Benchmark for C8H4Cu3N7 (C2/c)

Volume. Measurements give 11.45 Å³/atom (298 K, diffraction). Calculations give 10.82 Å³/atom with r2SCAN+rVV10.